Calculated properties

Task: estimate the PBE+D3(BJ) result for In₂NCl (R3m, no. 160).
Answer: density ρ 5.186 g/cc, average nearest-neighbor distance 2.473 angstrom, a 3.581 angstrom, lattice parameter c 24.14 angstrom and mean distance between the chlorine site and the 4 closest atoms 2.859 angstrom

Q: What does GGA-PBEsol give for CdZnTe2 (R3m)?
A: The density ρ is 5.846 g/cc, the average nearest-neighbor distance is 2.670 angstrom, the a is 4.421 angstrom, the lattice parameter c is 21.80 angstrom and the minimum Cd–neighbor distance d_min is 2.764 angstrom.

Task: estimate the GGA-PBE result for Ta₂NaLiO₆ (P4/mmm, no. 123).
Answer: density ρ 6.470 g/cc, average nearest-neighbor distance 2.147 angstrom, a 3.971 angstrom, lattice parameter c 7.941 angstrom and mean distance between the lithium site and the 12 closest atoms 2.800 angstrom

Task: estimate the GGA-PBEsol result for MoVSe₅ (I4mm, no. 107).
Answer: density ρ 3.685 g/cc, average nearest-neighbor distance 2.313 angstrom, a 6.490 angstrom, lattice parameter c 11.59 angstrom and mean distance between the selenium site and the 2 closest atoms 2.357 angstrom

Q: What does GGA-PBEsol give for RuCo (Pm-3m, no. 221)?
A: The density ρ is 11.08 g/cc, the average nearest-neighbor distance is 2.497 angstrom, the a is 2.884 angstrom and the mean distance between the ruthenium site and the 8 closest atoms is 2.497 angstrom.

Task: estimate the GGA-PBE result for InGa₃As₄ (Cm, no. 8).
Answer: density ρ 5.149 g/cc, average nearest-neighbor distance 2.510 angstrom, a 15.37 angstrom, length of lattice vector b 4.126 angstrom, lattice parameter c 7.160 angstrom and ∠(a, c) of the conventional cell 117.6 °

Q: What does GGA-PBEsol give for zinc telluride (P6₃/mmc, no. 194)?
A: The density ρ is 7.001 g/cc, the average nearest-neighbor distance is 2.839 angstrom, the a is 4.000 angstrom, the lattice parameter c is 6.606 angstrom and the mean distance between the zinc site and the 8 closest atoms is 2.955 angstrom.
In the lab, ZnTe (F-43m) shows a density of 5.64 g/cm³ (300 K).

Task: estimate the GGA-PBEsol result for Sn₂Pd₃Ni₃ (Pmm2, no. 25).
Answer: density ρ 10.71 g/cc, average nearest-neighbor distance 2.627 angstrom, a 4.415 angstrom, length of lattice vector b 5.564 angstrom, lattice parameter c 4.626 angstrom and mean distance between the palladium site and the 12 closest atoms 2.730 angstrom

Q: What does GGA-PBEsol give for Sn₂TlIr₂ (P-3m1, no. 164)?
A: The density ρ is 13.76 g/cc, the average nearest-neighbor distance is 2.696 angstrom, the a is 4.573 angstrom, the lattice parameter c is 5.508 angstrom and the mean distance between the tin site and the 5 closest atoms is 2.776 angstrom.

Q: What does GGA-PBE give for PZT 50/50 (P4/mmm, no. 123)?
A: The density ρ is 7.903 g/cc, the average nearest-neighbor distance is 2.163 angstrom, the a is 4.101 angstrom, the lattice parameter c is 8.114 angstrom and the mean distance between the lead site and the 12 closest atoms is 2.890 angstrom.

Task: estimate the PBE+D3(BJ) result for Nb₂Ta₂S₅Te₃ (Cm, no. 8).
Answer: density ρ 7.128 g/cc, average nearest-neighbor distance 2.539 angstrom, a 26.16 angstrom, length of lattice vector b 3.350 angstrom, lattice parameter c 5.936 angstrom and ∠(a, c) of the conventional cell 102.4 °

Task: estimate the GGA-PBE result for titanium orthosilicate (P-3m1, no. 164).
Answer: density ρ 1.865 g/cc, average nearest-neighbor distance 1.703 angstrom, a 5.487 angstrom, lattice parameter c 9.559 angstrom and mean distance between the titanium site and the 4 closest atoms 1.794 angstrom

Task: estimate the GGA-PBE result for bcc niobium.
Answer: density ρ 8.525 g/cc, average nearest-neighbor distance 2.865 angstrom, a 3.308 angstrom and mean distance between the niobium site and the 8 closest atoms 2.865 angstrom
In the lab, it shows a density of 8.57 g/cm³ (at STP) and a = 3.303 Å (bcc, 293 K).

Q: What does GGA-PBE give for magnesium tin nitride (P3m1, no. 156)?
A: The density ρ is 4.916 g/cc, the average nearest-neighbor distance is 2.065 angstrom, the a is 3.453 angstrom, the lattice parameter c is 5.596 angstrom and the average distance from the Sn site to its first coordination shell is 2.011 angstrom.

Task: estimate the GGA-PBEsol result for rock-salt VC (Fm-3m).
Answer: density ρ 5.997 g/cc, average nearest-neighbor distance 2.058 angstrom, a 4.116 angstrom and mean distance between the vanadium site and the 6 closest atoms 2.058 angstrom
Experimentally, VC (Fm-3m) has a density of 5.7 g/cm³ and a = 4.158 Å (cubic).

Q: What does GGA-PBEsol give for Ru (Fm-3m)?
A: The density ρ is 12.56 g/cc, the average nearest-neighbor distance is 2.664 angstrom, the a is 3.767 angstrom and the mean distance between the ruthenium site and the 12 closest atoms is 2.664 angstrom.
In the lab, Ru (hexagonal close packed, P63/mmc) shows a density of 12.2 g/cm³.

Q: What does GGA-PBE give for scandium oxide (C2/m, no. 12)?
A: The density ρ is 3.456 g/cc, the average nearest-neighbor distance is 2.018 angstrom, the a is 13.16 angstrom, the length of lattice vector b is 3.288 angstrom, the lattice parameter c is 6.330 angstrom and the ∠(a, c) of the conventional cell is 104.7 °.
In experiments on Sc2O3 (Ia-3), the density is 3.864 g/cm³ (powder, given as specific gravity).

Q: What does GGA-PBE give for CuAg₂Mn₃ (P3m1, no. 156) (remark: doubtful)?
A: The density ρ is 8.231 g/cc, the average nearest-neighbor distance is 2.667 angstrom, the a is 2.796 angstrom, the lattice parameter c is 26.47 angstrom and the mean distance between the manganese site and the 12 closest atoms is 2.738 angstrom.

Task: estimate the GGA-PBE result for TaSiGe₂ (P3m1, no. 156).
Answer: density ρ 6.313 g/cc, average nearest-neighbor distance 2.463 angstrom, a 3.912 angstrom, lattice parameter c 21.10 angstrom and mean distance between the tantalum site and the 4 closest atoms 2.556 angstrom

Task: estimate the rVV10 result for GeBi₂Sb₂S₇ (P3m1, no. 156).
Answer: density ρ 5.271 g/cc, average nearest-neighbor distance 2.764 angstrom, a 4.007 angstrom, lattice parameter c 21.71 angstrom and average distance from the S site to its first coordination shell 2.844 angstrom

Q: What does GGA-PBEsol give for Zn₂MgO₃ (Cm, no. 8) (Cm chemical order, 50% hetero-pairs)?
A: The density ρ is 4.740 g/cc, the average nearest-neighbor distance is 1.969 angstrom, the a is 11.77 angstrom, the length of lattice vector b is 3.260 angstrom, the lattice parameter c is 7.653 angstrom and the ∠(a, c) of the conventional cell is 104.4 °.

Q: What does PBE+D3(BJ) give for Re₂S₂SeTe (P3m1, no. 156)?
A: The density ρ is 9.461 g/cc, the average nearest-neighbor distance is 2.466 angstrom, the a is 3.192 angstrom, the lattice parameter c is 12.79 angstrom and the mean distance between the rhenium site and the 6 closest atoms is 2.518 angstrom.

Task: estimate the GGA-PBEsol result for InKP₂Te₇ (C2, no. 5).
Answer: density ρ 4.993 g/cc, average nearest-neighbor distance 2.659 angstrom, a 10.46 angstrom, length of lattice vector b 11.14 angstrom, lattice parameter c 6.496 angstrom and ∠(a, c) of the conventional cell 102.8 °

Task: estimate the GGA-PBEsol result for In₂SbF (P4/nmm, no. 129).
Answer: density ρ 6.459 g/cc, average nearest-neighbor distance 2.720 angstrom, a 4.012 angstrom, lattice parameter c 11.83 angstrom and mean distance between the antimony site and the 5 closest atoms 3.011 angstrom

Q: What does PBE+D3(BJ) give for Sn2Re2S7Se (Pm)?
A: The density ρ is 6.396 g/cc, the average nearest-neighbor distance is 2.392 angstrom, the a is 6.709 angstrom, the length of lattice vector b is 3.264 angstrom, the lattice parameter c is 10.83 angstrom and the ∠(a, c) of the conventional cell is 90.48 °.

Task: estimate the GGA-PBEsol result for NbTaK₂O₆ (P4/mmm, no. 123).
Answer: density ρ 5.864 g/cc, average nearest-neighbor distance 2.159 angstrom, a 5.640 angstrom, lattice parameter c 3.988 angstrom and mean distance between the potassium site and the 4 closest atoms 2.820 angstrom

Task: estimate the PBE+D3(BJ) result for Ta₂CuP₃F₃ (Cm, no. 8).
Answer: density ρ 6.523 g/cc, average nearest-neighbor distance 2.156 angstrom, a 13.33 angstrom, length of lattice vector b 2.736 angstrom, lattice parameter c 8.741 angstrom and ∠(a, c) of the conventional cell 113.2 °

Q: What does GGA-PBEsol give for Au (Fm-3m)?
A: The density ρ is 19.28 g/cc, the average nearest-neighbor distance is 2.884 angstrom, the a is 4.079 angstrom and the mean distance between the gold site and the 12 closest atoms is 2.884 angstrom.
In the lab, it shows a density of 19.28 g/cm³ (fcc, 293 K, X-ray diffraction) and a = 4.08 Å (fcc).

Task: estimate the GGA-PBE result for SrNbO3 (Cmcm) (at 5 GPa).
Answer: density ρ 6.024 g/cc, average nearest-neighbor distance 2.150 angstrom and minimum Nb–neighbor distance d_min 1.999 angstrom

Q: What does rev-vdW-DF2 give for SbB₂N₃ (P6₃/mmc, no. 194)?
A: The density ρ is 4.072 g/cc, the average nearest-neighbor distance is 1.892 angstrom, the a is 2.634 angstrom, the lattice parameter c is 25.16 angstrom and the mean distance between the antimony site and the 6 closest atoms is 2.634 angstrom.

Q: What does GGA-PBE give for InIr (Pm-3m, no. 221) ((001)-plane biaxial strain: +1%)?
A: The density ρ is 14.79 g/cc, the average nearest-neighbor distance is 2.819 angstrom, the min. Ir–1NN distance is 2.819 angstrom, the first-shell Ir bond distance (max.) is 2.819 angstrom and the strain perpendicular to the (001) plane is -2.126 %.

Task: estimate the GGA-PBEsol result for Ho₃LaN₄ (Pm-3m, no. 221).
Answer: density ρ 9.482 g/cc, average nearest-neighbor distance 2.472 angstrom, a 4.943 angstrom and mean distance between the lanthanum site and the 6 closest atoms 2.472 angstrom